First-principles data

Calculations on ordered Y3Sc0.5Ga0.5N4 (space group C2/m) with GGA-PBEsol (remark: doubtful: it includes the strain energy of another functional's geometry) yield an energy of formation of -1.67 eV per atom.
Calculations on TiMoS4 (space group P-6m2) with DFT-LDA yield an energy of formation of -1.24 eV per atom.
Calculations on Nb2Se5 (space group Pmmn) with SevenNet-0 (machine-learned potential) yield an energy of formation of -0.49 eV per atom.
Calculations on Ta3Al5 (space group Pmmm) with LAK (remark: doubtful: it includes the strain energy of another functional's geometry) yield an energy of formation of -0.28 eV per atom.
With GGA-PBE, we obtain for PdCoGe2 (space group Pmn21) an energy of formation of -0.22 eV per atom.
Calculations on La2AuZn (space group P4/mmm) with SCAN (remark: doubtful: it includes the strain energy of another functional's geometry) yield an energy of formation of -0.68 eV per atom.
With PET-OMAD-S (machine-learned potential), we obtain for HgS (space group Cmcm) (remark: doubtful: it includes the strain energy of another functional's geometry) an energy of formation of 0.03 eV per atom. Experimentally, HgS (α (cinnabar), P3121) has a formation enthalpy of -58.2 kJ/mol (298 K).
Calculations on Sc2CO (space group R-3m) with WC (remark: doubtful: it includes the strain energy of another functional's geometry) yield an energy of formation of -2.01 eV per atom.
With GGA-PBE, we obtain for ordered AlP0.875As0.125 (space group Cm) an energy of formation of -0.61 eV per atom.
With r²SCAN, we obtain for WSe3 (space group C2/m) (remark: doubtful: it includes the strain energy of another functional's geometry) an energy of formation of -0.09 eV per atom.
With SevenNet-0 (machine-learned potential), we obtain for Pt2Si (space group P63/mmc) (remark: doubtful: it relaxed to a cell whose proportions differ from the given one's by over 8%) an energy of formation of -0.47 eV per atom. Experiment gives Pt2Si (I4/mmm) a formation enthalpy of -213 kJ/mol (298 K).
Calculations on TiRuFe2O6 (space group R3) with GGA-PBE yield an energy of formation of -1.63 eV per atom.
Calculations on ScLuO3 (space group R-3c) with MACE-MPA-0 (machine-learned potential) yield an energy of formation of -3.55 eV per atom.
With GGA-PBEsol, we obtain for MgCoSn2H6 (space group Amm2) (remark: doubtful: it includes the strain energy of another functional's geometry) an energy of formation of 0.19 eV per atom.
Calculations on RbTlSnF6 (space group P3m1) with SevenNet-0 (machine-learned potential) yield an energy of formation of -2.49 eV per atom.
With GGA-PBE, we obtain for B2 CoHf (space group Pm-3m) an energy of formation of -0.39 eV per atom. In the lab, it shows a formation enthalpy of -95 kJ/mol (experimental value quoted from Guo and Kleppa).